r²SCAN+U gives Fe2O(AsO4) in P2/c a largest atomic magnetic moment of 3.96 μ_B, a μ_0M_s of 0.00 T and an energy of the lowest non-ferromagnetic order relative to the ferromagnetic state of -53 meV per magnetic atom.

r2SCAN gives FePd2Pt in P4/mmm a ρ of 13.29 g/cc, a signed distance to the hull of all other phases (positive above) of 3 meV/atom, a cohesive energy of the solid of 4.85 eV atom⁻¹ and a N(E$_F$) of 0.62 per eV per atom.

r²SCAN+rVV10 gives Ni2InSb3 in Imm2 a ΔH$_f$ of -0.19 eV atom⁻¹.

In experiments on TeO2 (P41212), the cohesive energy is 3.57 eV per atom (heats of formation). In experiments on TeO2 (paratellurite, P41212), the density is 5.99 g/cm³ (298 K). r²SCAN+rVV10 gives TeO2 in P212121 a ρ of 6.08 g/cc, a signed distance to the hull of all other phases (positive above) of -64 meV/atom and a cohesive energy of the solid of 3.85 eV atom⁻¹.

r2SCAN predicts that Rh$_2$RuO$_6$ (rhodium ruthenium oxide) in P4$_2$/mnm has a shear modulus of 107 GPa and a Young's modulus (Y) of 284 GPa.

the RPA on a second structure type (on r²SCAN's orbitals) gives zinc blende lithium iodide (type: rock salt) a relative energy ΔE of the NaCl-type structure (RPA) of 11 meV/atom.

r2SCAN gives the (100) surface of MgB2O4 in C2/c an E$_{vac}$ − E$_{VBM}$ of 7.15 eV.

r2SCAN gives the Co-Sn compound Co$_4$Sn$_5$ in C2/m a ΔH$_f$ of 0.06 eV atom⁻¹.

r2SCAN predicts that the (111) face of N$_2$OTi$_2$ in Ibca has a surface energy of 1.10 J/m^2.

r2SCAN predicts that AlTi$_2$N$_3$ (aluminum titanium nitride) in R3m has a ρ of 4.64 g/cc, a signed distance to the hull of all other phases (positive above) of 69 meV/atom, a cohesive energy of the solid of 6.32 eV atom⁻¹ and a N(E$_F$) of 0.26 per eV per atom.

r²SCAN+rVV10 predicts that Pd$_5$Te$_3$ (palladium telluride) in C222$_1$ has a ΔH$_f$ of -0.28 eV atom⁻¹.

r2SCAN predicts that Li6O2(O2) in C2/m has a ρ of 2.11 g/cc, a signed distance to the hull of all other phases (positive above) of 15 meV/atom and a cohesive energy of the solid of 3.87 eV atom⁻¹.

r2SCAN gives Be$_5$C$_2$H$_2$ in P6$_3$mc a ΔH$_f$ of 0.13 eV atom⁻¹.

r2SCAN predicts that the Mn-Ni-Be-Ga compound MnNi$_4$Be$_2$Ga in P4/mmm has a mean atomic volume of 10.6 Å³ per atom.

r²SCAN+rVV10 predicts that Na4PdPtTe4 in Pmc21 has a mean atomic volume of 26.8 Å³ per atom.

r2SCAN gives the Mn-Ir-Pd compound Mn$_4$IrPd$_3$ in I4mm a largest atomic magnetic moment of 4.10 μ_B, a μ_0M_s of 0.00 T, a modulus of the electron spin polarization P(E$_F$) of 0.00 % and an energy of the lowest non-ferromagnetic order relative to the ferromagnetic state of -186 meV per magnetic atom.

r²SCAN+rVV10 predicts that O$_2$SZn$_3$ in Pmc2$_1$ has a net spin moment of 0.00 μB/atom.

r2SCAN gives the (10$\bar{1}$7) face of LN-type zinc metastannate a surface energy of 1.63 J/m^2.

Experimentally, CaCuO2 (P4/mmm) has a bulk modulus of 96 GPa. r²SCAN+U gives CaCuO$_2$ (calcium copper oxide) in Cmmm an incompressibility of 127 GPa.

r2SCAN predicts that manganese dicyanamide (MnC₄N₆) has a ρ of 1.82 g/cc, a signed distance to the hull of all other phases (positive above) of 301 meV/atom and a cohesive energy of the solid of 5.49 eV atom⁻¹.

r²SCAN+rVV10 predicts that CuPdTe3 in P-3m1 has a net spin moment of 0.00 μB/atom.

r2SCAN predicts that LiMg$_2$Fe$_3$Te$_6$ (lithium magnesium iron telluride) in P$\bar{3}$1m has a calculated band-gap energy of 0.00 eV.

r²SCAN+D4 predicts that SbAs in C2/m has a shear modulus of 16 GPa and a Young's modulus (Y) of 40 GPa.

r²SCAN+rVV10 gives TaNb2Se5 in P21/m a mean atomic volume of 21.3 Å³ per atom.